SrAuZn₂Ga (space group Imm2, no. 44) was studied in PET-MAD-S 1.6 (machine-learned potential), where its lowest optical phonon at the zone centre (negative if imaginary) equals 56.22 cm⁻¹. Within PBEsol0, ordered GeSe₀.₅Te₀.₅ (space group Pmm2, no. 25) (remark: doubtful) is found to have a calculated band gap of 0.9 eV. Within PBEsol, PdSnF₆ (space group R3̄, no. 148) (+1.5% biaxial strain in the (0001) plane) (remark: without LO-TO splitting) is found to have a highest zone-center phonon frequency of 509 cm-1. As measured, Cu3N (Pm-3m) has a volume of 13.87 Å³/atom (diffraction). Cu3N (space group Pm-3m) was studied in OFR2, where its volume equals 14 Å³/atom. rhombohedral perovskite LaAlO₃ (+0.8% uniaxial strain along [0001]) was studied in PBEsol, where its energy relative to the unstrained cell equals 0.781 meV/atom and its uniaxial stress, positive in tension equals 2.888 GPa. Within PBEsol, GaAl₃AsP₂Sb (space group Cm, no. 8) is found to have a bulk modulus of 72 GPa. Within MACE-MPA-0 (machine-learned potential), Sn4GeSe5 (space group R-3m) is found to have a shear modulus (Hill average) of 21.24 GPa, a Young's modulus (Hill average) of 55.77 GPa, an elastic constant C11 of 76.25 GPa, an elastic constant C12 of 29.02 GPa, an elastic constant C13 of 42.52 GPa and an elastic constant C33 of 67.41 GPa. ordered AlAs₀.₂Sb₀.₈ (space group R3m, no. 160) was studied in PBEsol, where its hole mass (harmonic mean over directions) equals 0.182 m_e, its shear modulus (Hill average) equals 30.12 GPa, its Young's modulus (Hill average) equals 76.69 GPa, its elastic constant C11 equals 101.2 GPa and its elastic constant C12 equals 35.72 GPa. InGa₂B₂As₅ (space group Imm2, no. 44) was studied in optB88-vdW (remark: doubtful: it includes the strain energy of another functional's geometry), where its formation energy equals 0.0 eV/atom. Within PBEsol, TaMo₅Rh₂ (space group P4̄m2, no. 115) (remark: doubtful) is found to have a density of states within about 0.2 eV of the Fermi level of 1.181 states/eV per atom. Within r²SCAN, Rb₄AlGa₃Si₂Ge₂ (space group Imm2, no. 44) (+2.4% uniaxial strain along [001], other dimensions held) is found to have an energy relative to the unstrained cell of 5.329 meV/atom and a uniaxial stress, positive in tension of 2.322 GPa. V4C3 (space group R-3m) was studied in vdW-DF2, where its density of states within about 0.2 eV of the Fermi level equals 0.514 states/eV per atom.